Computed values

The (11-20) facet of Hf2Ti2CN3 (space group R-3m) (d_slab = 6.3 Å) was studied in DFT (PBE), where its work function Φ equals 3.50 eV.

Within PBEsol+D3(BJ), the (110) surface of Ge (space group Ia-3) (7.3 Å film, hydrogen-capped) is found to have a computed smallest direct gap of 0.630 eV.

Within DFT (r2SCAN), the (11-20) surface of TaMoC2 (space group P-6m2) (5.9 Å film) is found to have an electronic density of states near the Fermi level (within about 0.2 eV) of 0.663 states/eV per atom.

Within HSE06@PBE, trigermanium tetranitride (space group P31c) is found to have a computed largest eigenvalue gap in the neighborhood of the Fermi level of 3.683 eV and a computed energy of the lowest unoccupied state relative to the highest occupied state of 3.683 eV.

The (11-20) facet of CrNbC2 (space group P-6m2) (d_slab = 5.8 Å) was studied in DFT (PBE) (remark: doubtful), where its specific surface energy equals 2.59 J m-2.

Within DFT (PBE), the (110) facet of EuSrO2 (space group P4/mmm) (d_slab = 5.1 Å) is found to have a specific surface energy of 0.43 J m-2.

The (100) surface of Ag2Na2OTe (space group Cmm2) (8.2 Å film) was studied in DFT (PBE), where its E_vac − E_VBM equals 3.72 eV.

A nanosheet of Sb4S3Se3 (space group Pmn2_1) (thickness 1 layer) was studied in PBE0@PBE, where its computed electronic band gap equals 2.32 eV. Measurements on Sb4S3Se3 (alloy, Pnma) find a band gap of 1.33 eV (nanostructure, optical absorption).